Computed values

## C40 NbSi<sub>2</sub>
PBEsol results
c lattice constant: 6.576 Å
measured: c = 6.592 Å (hexagonal)

## Mn5Si3-type Zr<sub>5</sub>Si<sub>3</sub>
r²SCAN results
c lattice constant: 5.572 Å
measured: c = 5.558 Å

## C40 VSi<sub>2</sub>
r²SCAN results
c lattice constant: 6.331 Å
measured: a = 4.573, c = 6.374 Å (C40, single crystal, single-crystal X-ray diffraction)

## stannite ZnCu<sub>2</sub>GeSe<sub>4</sub>
PBEsol results
c lattice constant: 11.098 Å
measured: a = 5.61, c = 11.047 Å (stannite, 300 K)

## melilite-type MgSr<sub>2</sub>Si<sub>2</sub>O<sub>7</sub>
r²SCAN results
c lattice constant: 5.159 Å
measured: a = 8.01, c = 5.164 Å (powder X-ray diffraction)

## Sn<sub>2</sub>P<sub>2</sub>S<sub>6</sub> [Pc, #7]
PBEsol results
c lattice constant: 11.144 Å
lattice parameter β: 124.43 deg
measured: a = 6.529, b = 7.485, c = 11.317 Å (on the paper's own axes)

## Nb5Ge3 [I4/mcm]
r²SCAN results
c lattice constant: 5.140 Å
measured: a = 10.14, c = 5.15 Å (W5Si3 type, phase composition given as NbGe0.54)

## chalcopyrite SnCdP<sub>2</sub>
HSE06 results
c lattice constant: 11.566 Å
measured: a = 5.9, c = 11.513 Å (X-ray diffraction)